First-principles data

GGA-PBEsol gives TaNbCN [Pmm2] (ε_biax = -1.2% in the (010) plane) (remark: without LO-TO splitting) a maximum zone-center phonon frequency (no LO-TO splitting) of 651 cm⁻¹. PBE+D3(BJ) predicts that CaBr2 [P-3m1] has a structural energy difference relative to the Pnnm form of -12.26 meV atom⁻¹. GGA-PBEsol gives Cd2BiBr [P3m1] a calculated bandgap energy of 0.0 eV. GGA-PBEsol gives CoPdSn4 [P4/mmm] a density of 8.591 g/cm^3, an average nearest-neighbor distance ⟨dNN⟩ of 2.689 Å, a cell parameter a of 4.413 Å, a c-axis length of 6.354 Å and an average distance from the Pd site to its 8 nearest neighbors of 2.766 Å. GGA-PBEsol predicts that CsPbBrCl2 [P4/mmm] (-3% biaxial strain in the (100) plane, other dimensions held) has a CBM effective mass of 0.16 mₑ. PBE+D3(BJ) predicts that HfPtS4 [P2/m] (ε_[100] = +1.5%, uniaxial) has a calculated direct gap Eg,dir of 0.929 eV. LDA gives trigonal Se [P3221] an average volume per atom of 23 Å³/atom. When it is measured, the volume is 27.10 Å³/atom (diffraction). LDA gives Ni3Zn3GaSb [Amm2] an average volume per atom of 13 Å³/atom. GGA-PBE predicts that BiSbO4 [Cmmm] has a calculated direct gap Eg,dir of 1.828 eV. r²SCAN predicts that ScInO3 [P63/mmc] (remark: doubtful) has a reciprocal of the direction-averaged inverse hole effective mass of 0.775 mₑ. WC predicts that Ba2LaSbO6 [C2/m] has a calculated bandgap energy of 3.4 eV. GGA-PBE gives CuFePt2F12 [P-1] a cell parameter a of 5.253 Å, a lattice parameter b of 5.527 Å, a c-axis length of 9.100 Å, a density of 5.545 g/cm^3 and an average nearest-neighbor distance ⟨dNN⟩ of 1.974 Å. GGA-PBE gives MgPb [P4/mmm] (ε_biax = +3.6% in the (001) plane) a lowest ω_opt(Γ) (< 0 if imaginary) of 128.3 cm⁻¹. revPBE+D3(BJ) gives orthorhombic tridymite (SiO2) [C2221] (+1.5% uniaxial strain along [010]) an average volume per atom of 13 Å³/atom. Experiment gives unstrained SiO2 (C2221) a volume of 15.08 Å³/atom (diffraction). GGA-PBEsol gives Nb2AlC MAX phase (remark: doubtful: it includes the strain energy of another functional's geometry) an E_f of -0.6 eV atom⁻¹. r²SCAN gives a nanosheet of ordered GaSe0.5S0.5 (strained +2% along both in-plane axes) (remark: doubtful) an electron affinity χ of 4.0 eV.